Simulation summary

CSi (space group C2/m) / PBEsol / volume 10.7 Å³/atom [measured: CSi (R3m): volume 10.33 Å³/atom (diffraction)]
Pb₃Si (space group P6̄m2) / r2SCAN / volume 28.8 Å³/atom
Fe₂TiV (space group P4/mmm) / MACE-MPA-0 (machine-learned potential) / volume 12.4 Å³/atom
Ni₂P (space group Pnma) / PBEsol / volume 10.8 Å³/atom [measured: Ni2P (P-62m): volume 11.17 Å³/atom (diffraction)]
B₃InP₄ (space group P4̄3m) / RPBE+D3 / volume 14.9 Å³/atom
ErV4Cr4Fe4 (space group I4/mmm) / PBE / volume 13.1 Å³/atom
MoN₂Nb (space group P3̄m1) / PBE / volume 10.5 Å³/atom
Au₂CaHfSn₄ (space group P4/mmm) / PBEsol / volume 21.8 Å³/atom
HfWO5 (space group I4mm), at 6 GPa / PBE / volume 18.7 Å³/atom
O₈Si₂TaY (space group I4̄m2) / LDA / volume 10.8 Å³/atom
L10 FePt (space group P4/mmm), +0.5% isotropic strain within the (001) plane / SevenNet-0 (machine-learned potential) / volume 14.1 Å³/atom [measured: unstrained FePt (P4/mmm): volume 13.80 Å³/atom (diffraction)]
AsIn₄P₂Sb (space group Cm) / LDA / volume 27.6 Å³/atom